First-principles data

## PtPd2NiGe4 in Pm
RPA@r2SCAN results
formation energy from the elements: -0.38 eV/atom

## KScSe2 in P3m1
PET-OMAD-S+D3(BJ) (machine-learned potential) results
formation energy from the elements: -1.54 eV/atom

## HfZrSnSe6 in P3m1
DFT (PBEsol) results
formation energy from the elements: -0.76 eV/atom

## Co3Ga in Fm-3m
DFT-LDA results
remark: doubtful: it includes the strain energy of another functional's geometry
formation energy from the elements: -0.08 eV/atom

## Y6As2P3Te in C2/m
DFT (PBEsol) results
formation energy from the elements: -1.64 eV/atom

## MgHg2Be2Te5 in I-4m2
AM05 results
remark: doubtful: it includes the strain energy of another functional's geometry
formation energy from the elements: -0.31 eV/atom

## ScPd2Sb in Immm
r2SCAN+SOC results
formation energy from the elements: -0.87 eV/atom

## Zr2V2CN3 in Cmmm
MACE-MPA-0 (machine-learned potential) results
formation energy from the elements: -1.15 eV/atom

## Zr2WAl2 in P4/mbm
PET-MAD-S 1.6 (machine-learned potential) results
formation energy from the elements: -0.25 eV/atom

## Ba2SrTi3O9 in Cm
DFT-LDA results
remark: doubtful: it includes the strain energy of another functional's geometry
formation energy from the elements: -3.49 eV/atom

## Ba2La2O5 in P2_1/c
SCAN results
formation energy from the elements: -3.38 eV/atom

## ZrTe2 in R-3m
DFT (r2SCAN) results
remark: doubtful: it includes the strain energy of another functional's geometry
formation energy from the elements: -1.06 eV/atom
experimental value: ZrTe2 (P-3m1): formation enthalpy = -294.1 kJ/mol, or -1.016 eV/atom (powder, 298.15 K, fluorine combustion calorimetry)

## Li2SrO2 in P-3m1
RPA@r2SCAN results
remark: doubtful: it includes the strain energy of another functional's geometry
formation energy from the elements: -2.37 eV/atom

## ZrAg3 in Pm-3m
DFT-LDA results
formation energy from the elements: 0.17 eV/atom

## HfTi2SSe5 in P3m1
DFT-LDA results
remark: doubtful: it includes the strain energy of another functional's geometry
formation energy from the elements: -1.23 eV/atom

## W2CrMn in Fm-3m
DFT (r2SCAN) results
formation energy from the elements: 0.22 eV/atom